1. Hf$_{2}$VS$_{4}$Te$_{2}$ (C2/m): rVV10 ΔH$_{f}$ -1.10 eV per atom
2. Cr$_{3}$Al$_{4}$ (I4/mmm): MVS net magnetization 0.30 μB/atom
3. Ba$_{2}$Rh$_{3}$IrSn$_{4}$ (P-4m2), substitutional cadmium on the tin site (site 2 of 3), substitution level 1/16: r²SCAN substitution energy 0.63 eV
4. CoGa4Al (I4/mcm), neutral Al-on-Ga antisite, 24-atom cell: GGA-PBEsol near-Fermi-level density of states (DOS, window half-width ≈ 0.4 eV) 0.402 states/eV per atom
5. WAl12 (Im-3), Cd substituting for W, 1 in 4: r2SCAN+SOC (remark: doubtful) near-Fermi-level density of states (DOS, window half-width ≈ 0.4 eV) 0.277 states/eV per atom
6. Rb2GeBr2I2 (I4/mmm), (100) surface, 13.6 Å film: r²SCAN surface formation energy 0.17 J m⁻²
7. Cu$_{2}$SiSe$_{4}$ (I-42m), neutral copper vacancy, cell size N$_{atoms}$ = 35: r²SCAN near-Fermi-level density of states (DOS, window half-width ≈ 0.4 eV) 0.733 states/eV per atom
8. La2Cu3Si (P63/mmc), (10-10) surface, 9.5 Å film: vdW-DF-cx WF 1.66 eV
9. HfTi$_{3}$C$_{2}$Si$_{2}$ (Pm), neutral silicon vacancy (10-fold site), cell size N$_{atoms}$ = 32: r²SCAN average nearest-neighbor outward relaxation at the defect site -0.061 Å, maximum atomic displacement in the host lattice 0.292 Å
10. Mg15Sb (P-6m2), neutral Mg vacancy (site 2 of 5), 48-atom cell: HSE near-Fermi-level density of states (DOS, window half-width ≈ 0.4 eV) 0.348 states/eV per atom
11. Mn$_{2}$FeB$_{2}$ (P4/mbm), substitutional sulfur on the boron site, 25% S-doped: MGGAC near-Fermi-level density of states (DOS, window half-width ≈ 0.4 eV) 0.396 states/eV per atom, spin polarization ratio near the Fermi energy -1.59 %, total magnetic moment per cell 16.28 Bohr magnetons, maximum local spin moment 3.258 Bohr magnetons
12. BaIr$_{2}$Ga$_{9}$ (P6/mmm): r²SCAN cell parameter a 8.130 Å, lattice constant c 4.027 Å
13. YZrPSe (R3m), neutral phosphorus vacancy, cell size N$_{atoms}$ = 28: r²SCAN near-Fermi-level density of states (DOS, window half-width ≈ 0.4 eV) 0.462 states/eV per atom
14. (10-10)-oriented CoPd surface (P-3m1), thickness t = 6.8 Å: GGA-PBEsol near-Fermi-level density of states (DOS, window half-width ≈ 0.2 eV) 1.422 states/eV per atom, spin polarization ratio near the Fermi energy -46.74 %, maximum local spin moment 1.946 Bohr magnetons
15. Ca4YSe5 (I4/m), (110) surface, 13.0 Å film: r²SCAN surface formation energy 0.70 J m⁻²
16. ZrHf$_{3}$TaCo (Imm2): GGA-PBEsol net magnetization 0.00 μB/atom
17. WNi$_{2}$ (Immm), neutral tungsten vacancy, Ni-rich limit, 27-atom supercell: GAM (remark: doubtful: it includes the strain energy of another functional's geometry) defect formation energy 2.95 eV
18. (110)-oriented Y$_{2}$ScAg surface (P4/mmm), thickness t = 7.4 Å: r²SCAN WF 3.01 eV
19. (010)-oriented Pd$_{4}$AuIn surface (C2/m), thickness t = 5.9 Å: HSE theoretical band gap E$_{g}$ 0.00 eV
20. GaSe (P-6m2), C substituting for Se (site 1 of 2), 1 in 16: N12-SX theoretical widest gap in the density of states around E$_{F}$ 1.206 eV, theoretical energy gap between occupied and unoccupied states 0.811 eV [lab value: undoped GaSe (P-6m2): band gap = 2.03 eV (300 K, quoted from Bube 1960)]
21. AcCN$_{2}$F (P2$_{1}$/m), substitutional antimony on the carbon site, substitution level 1/6: MACE-MPA-0 (machine-learned potential) substitution energy 4.28 eV
22. SnSi$_{8}$C (Cm): BLYP near-Fermi-level density of states (DOS, window half-width ≈ 0.4 eV) 0.120 states/eV per atom
23. Pd$_{4}$PtAg$_{3}$ (Pm): GGA-PBEsol mean atomic volume 15.3 Å³/atom
24. chalcopyrite copper gallium disulfide, substitutional rhodium on the gallium site, substitution level 1/8: r²SCAN cell parameter a 5.340 Å, lattice constant c 10.39 Å, relative change in mean atomic volume -0.368 %
25. InGa3Al2N6 (C2), Si substituting for N (site 1 of 3), 1 in 18: HSE theoretical energy gap between occupied and unoccupied states 1.062 eV, total magnetic moment per cell 1 Bohr magnetons, maximum local spin moment 0.218 Bohr magnetons
26. Pd$_{13}$Sn$_{2}$ (P-1): mBEEF near-Fermi-level density of states (DOS, window half-width ≈ 0.4 eV) 0.968 states/eV per atom
27. Ga$_{8}$P$_{3}$As$_{5}$ (R3m), neutral phosphorus on the gallium site (site 5 of 8), cell size N$_{atoms}$ = 48: GGA-PBEsol theoretical energy gap between occupied and unoccupied states 0.061 eV
28. Ti$_{6}$N (P-31m), substitutional carbon on the nitrogen site, substitution level 1/4: MACE-MPA-0 (machine-learned potential) substitution energy 2.26 eV
29. ZnGeSe (P3m1): WC mean atomic volume 19.0 Å³/atom
30. (110)-oriented TaMo$_{8}$ surface (I4/mmm), thickness t = 6.7 Å: HISS WF 4.77 eV
31. CaGe2O5 (P-1), C substituting for O (site 1 of 5), 1 in 20: GGA-PBEsol total magnetic moment per cell 2 Bohr magnetons, maximum local spin moment 1.070 Bohr magnetons
32. Hg$_{3}$SeTe$_{2}$ (P3m1), neutral interstitial oxygen atom, 36-site supercell, all Δμ = 0 relative to the elemental phases: r²SCAN defect formation energy 0.00 eV